Simulation summary

[SevenNet-0 (machine-learned potential)] tetragonal Nb5Cr4Al (No. 123): volume = 15.3 Å³/atom
[GGA-PBEsol] Ba3Sr2Ca (Pm): volume = 52.8 Å³/atom
[PET-OMat-S (machine-learned potential)] MnNi5 (P-62m): volume = 11.1 Å³/atom
[rev-vdW-DF2] triclinic PtPd3Te5Se3 (No. 1): volume = 23.1 Å³/atom
[PET-OMat-S (machine-learned potential)] MnFeGa (I4mm): volume = 11.7 Å³/atom
[r²SCAN+D3(BJ)-ATM] orthorhombic Cs3H2F (No. 71): volume = 29.6 Å³/atom
[SevenNet-0 (machine-learned potential)] tetragonal Ca6Sc2Cu3Au5 (No. 107): volume = 22.4 Å³/atom
[GGA-PBEsol] DyVO4 (I41/a): volume = 11.6 Å³/atom [experimental value: DyVO4 (I41/amd): volume = 13.34 Å³/atom (diffraction)]